First-principles data

Crystal & Space group & measured & Theory & Result \\
\hline
murdochite-type Ni6MnO8 & Fm-3m & - & r²SCAN+U & density 6.14 g/cm³ \\
Na2Sr2NF3 & R-3m & - & HSE06 & calculated least direct gap 2.29 eV \\
Y2Rh3PtSi4 & P4mm & - & r²SCAN & volume 16.6 Å³/atom \\
Rb2PtC2 & P-3m1 & - & PBE & density 4.77 g/cm³; energy above competing phases -49 meV/atom; cohesive energy 4.64 eV/atom \\
HfGeTe & P4/nmm & volume 21.22 Å³/atom (diffraction) & r²SCAN+rVV10 & volume 21.2 Å³/atom \\
LiOsWO6 & R3 & - & the learned potential PET-MAD, at its own relaxed structure and not DFT's & volume in a learned potential, at its own relaxed structure 11.10 Å³ per atom; formation energy in a learned potential, at its own relaxed structures -1.790 eV per atom; energy above rivals in a learned potential, at its own relaxed structures 103 meV per atom \\
KAgCrO4 & P-3m1 & - & r²SCAN+U & calculated band gap 2.19 eV \\
Pb2InF7 & Cm & - & HSE06 & calculated least direct gap 5.59 eV \\
inverse tetragonal Heusler Mn2PtSn & - & - & r²SCAN+rVV10 & magnetic moment 0.02 μB/atom \\
Li5La6O6I13 & Cm & - & r²SCAN & formation energy -2.27 eV/atom \\
AlSiO(OH)5 & P1 & - & r²SCAN+rVV10 & magnetic moment 0.00 μB/atom \\
La2Co6Ni11C3 & R-3m & - & r²SCAN & volume 12.0 Å³/atom \\